First-principles data

* rock-salt TaC in Fm3̄m, no. 225: MS2 volume 11.0 Å³/atom; vs measured: volume 11.04 Å³/atom (diffraction)
* orthorhombic AgNbO₃ in Pbcm, no. 57: PBE+D3 volume 12.3 Å³/atom; vs measured: volume 12.15 Å³/atom (292 K, diffraction)
* szomolnokite (FeSO₄·H₂O): BLYP volume 11.1 Å³/atom; vs measured: volume 10.10 Å³/atom (113 K, diffraction)
* orthorhombic KNb₃O₈ in Cmcm, no. 63: RPBE volume 16.3 Å³/atom; vs measured: volume 14.91 Å³/atom (diffraction)
* NaBa4Sb3O12 in Im-3m: HSE volume 14.2 Å³/atom; vs measured: volume 14.18 Å³/atom (298 K, diffraction)
* orthorhombic LaRhO₃: PBE+D3 volume 12.5 Å³/atom; vs measured: volume 12.43 Å³/atom (294 K, diffraction)
* cubic BaSnO₃ in Pm3̄m, no. 221: vdW-DF-cx volume 14.1 Å³/atom; vs measured: volume 13.87 Å³/atom (diffraction)
* rhombohedral NaBO₂ in R3̄c, no. 167: LDA volume 10.2 Å³/atom; vs measured: volume 11.08 Å³/atom (diffraction)